Computed values

Crystal	Symmetry	System	Method	Remark	Result	observed
lanthanum monosilicate (La2SiO5)	#141	-	HISS+SOC	-	calculated band gap 4.4 eV	La2SiO5 (P21/c): optical gap = 4.94 eV (undoped, indirect-allowed Tauc plot, diffuse reflectance)
intermetallic Au3In4	#65	-	WC	doubtful: it includes the strain energy of another functional's geometry	formation energy -0.2 eV/atom	-
ordered In0.5Ga0.5P0.75As0.25	#115	-	r²SCAN	-	formation energy -0.4 eV/atom	-
Ba3SrNb2O9 (barium strontium niobium oxide)	#164	+2% uniaxial strain along [11-20]	MACE-MPA-0 (machine-learned potential)	-	volume 17 Å³/atom	unstrained Ba3SrNb2O9 (P63/mmc): volume = 16.33 Å³/atom (diffraction)
SrNiRuGe2	I-4m2	-3% biaxial strain in the (001) plane	MACE-MPA-0 (machine-learned potential)	-	volume 19 Å³/atom	-
FN3Sr	#11	-	r²SCAN	-	formation energy -1.4 eV/atom	-
Lu4N2TeSSe	Cm	-	r2SCAN+D3(BJ)	-	formation energy -2.0 eV/atom	-
HgLi2SeSnTe3	#8	-	evGW@r2SCAN	-	calculated band gap 1.6 eV	-
Hg6SSe2Te3	Pm	-	GGA-PBEsol	-	shear modulus (Hill average) 13.90 GPa; Young's modulus (Hill average) 37.91 GPa; Poisson's ratio (Hill average) 0.364; longitudinal speed of sound in a polycrystal 2.858 km/s; transverse speed of sound in a polycrystal 1.322 km/s; elastic Debye temperature 141.2 K	-
intermetallic Ta3Mn	#65	on the lattice of W3Mn	GGA-PBEsol	without LO-TO splitting	highest zone-center phonon 286 cm-1	-
B3N4Ti	#6	-	r²SCAN	-	density 3.646 g/cm³; mean distance to the nearest neighbour 1.544 Å; lattice constant a 4.396 Å; lattice constant b 2.585 Å; lattice constant c 5.464 Å; β of the conventional cell 91.05 °	-
LiSnP (lithium tin phosphide)	#186	-	GGA-PBEsol	-	density of states within about 0.2 eV of the Fermi level 0.302 states/eV per atom; elastic constant C11 78.85 GPa; elastic constant C12 83.42 GPa; elastic constant C13 3.32 GPa; elastic constant C33 70.06 GPa; elastic constant C44 9.40 GPa	-
intermetallic Ti2Au3Ag	#99	-	HSE	doubtful: it includes the strain energy of another functional's geometry	formation energy -0.3 eV/atom	-
F4La2SrTe2	#139	-	r²SCAN	-	formation energy -3.4 eV/atom	-
Cu3Al2NiO6 (copper aluminum nickel oxide)	#12	-	GGA-PBEsol	doubtful: it relaxed to a cell whose proportions differ from the given one's by over 8%	density of states within about 0.4 eV of the Fermi level 0.264 states/eV per atom; spin polarisation near the Fermi level 76.77 %; shear modulus (Hill average) 47.54 GPa; Young's modulus (Hill average) 131.1 GPa; highest zone-centre vibration of the computed cell 721.8 cm⁻¹; largest spin moment on one atom 0.851 μB	-
intermetallic Mg2Sc2Cu	#139	-1.5% uniaxial strain along [100]	SevenNet-0 (machine-learned potential)	-	lowest optical phonon at the zone centre (negative if imaginary) 94.68 cm⁻¹	-
Pb6CdSe7 (lead cadmium selenide)	#139	-1% biaxial strain in the (110) plane	HSE	-	calculated smallest direct gap 0.870 eV; energy relative to the unstrained cell 2.372 meV/atom; mean in-plane stress, positive in tension -1.362 GPa	-
FePt3B2 (iron platinum boride)	#42	on the lattice of FeNi3B2	AM05	-	density of states within about 0.2 eV of the Fermi level 0.496 states/eV per atom; spin polarisation near the Fermi level 12.62 %; largest spin moment on one atom 0.333 μB	-
SrAuAs (strontium gold arsenide)	#194	-	PET-OMAD-S (machine-learned potential)	-	formation energy -0.9 eV/atom	-
AlCuSeTe	#24	-	PBEsol+D3(BJ)	-	volume 23 Å³/atom	-
HfTiCN	P-6m2	-	HSE	-	density of states within about 0.2 eV of the Fermi level 0.244 states/eV per atom	-
Sn2PbC (tin lead carbide)	#122	-	DFT-LDA	-	elastic constant C33 98.57 GPa; elastic constant C44 59.65 GPa; highest zone-centre vibration of the computed cell 511.8 cm⁻¹; Poisson's ratio (Hill average) 0.257; longitudinal speed of sound in a polycrystal 3.960 km/s; transverse speed of sound in a polycrystal 2.266 km/s	-
As2Au3H3La3Sb	#146	-	GGA-PBEsol	-	lowest optical phonon at the zone centre (negative if imaginary) 51.81 cm⁻¹	-
SbSc2Te	#123	-	DFT-LDA	-	lowest optical phonon at the zone centre (negative if imaginary) 53.20 cm⁻¹	-